Simulation summary

## K2Te (Fm-3m), at 2 GPa
DFT (r2SCAN) results
atomic volume: 41.0 Å³ per atom
measured: K2Te (Fm-3m) at ambient pressure: volume = 45.15 Å³/atom (diffraction)

## Nb₂MnP (I4̄, #82)
DFT-PBE results
atomic volume: 14.8 Å³ per atom